formula; symmetry; system; expt.; theory; remark; result
Y6Sb5Se; C2/m; Si substituting for Sb (site 2 of 3), 1 in 15; -; PBEsol; -; substitution energy 0.97 eV
In4Hf3O12; P1; -; -; WC; doubtful: it includes the strain energy of another functional's geometry; enthalpy of formation -2.58 eV per atom
Ti2VO6; Pnnm; (100) surface, 9.3 Å film; -; r²SCAN; -; specific surface energy 0.98 J/m²
cubic RuScBa₂O₆; Fm3̄m, no. 225; -; ordered moment 2.04 μB (for Ru, 3 K, neutron powder diffraction); HSE06; not the ground state; "average DOS within approximately ±0.4 eV of the Fermi level 0.000 states/eV per atom; maximum spin magnetic moment on a single atom 1.817 Bohr magnetons"
Co5Pt6Ni; Immm; (001) surface, 16.9 Å film; -; EAM (force field); -; specific surface energy 2.55 J/m²
InGaSb2; Pmc21; (110) surface, 3.9 Å film; bulk Ga0.5In0.5Sb (alloy, F-43m): band gap 0.43 eV; SCAN+rVV10; -; calculated VBM–CBM gap 1.25 eV
tetragonal Fe₂YSiP; I4mm, no. 107; Pt_Fe center, 1 in 10; -; MGGAC; -; average DOS within approximately ±0.4 eV of the Fermi level 0.462 states/eV per atom
tetragonal Ni₂CoMgC; P4/mmm, no. 123; neutral V_C center, 30-atom cell, from the pure elements; -; PBEsol; -; formation enthalpy 0.05 eV
CuAsO4; C2/c; N substituting for O (site 2 of 2), 12.5% N; -; LDA+U; -; "total spin magnetic moment of the cell 1 Bohr magnetons; maximum spin magnetic moment on a single atom 0.847 Bohr magnetons"
cubic Cu₂P(111) slab; Fm3̄m, no. 225; 12.5 Å film; -; r²SCAN; -; specific surface energy 0.76 J/m²
tetragonal AlCuPt₂(100) slab; I4/mmm, no. 139; 9.9 Å film; -; r²SCAN; -; WF 4.93 eV
tetragonal Ag₅F₄Br; I4/m, no. 87; -; -; HSE06; -; enthalpy of formation -0.96 eV per atom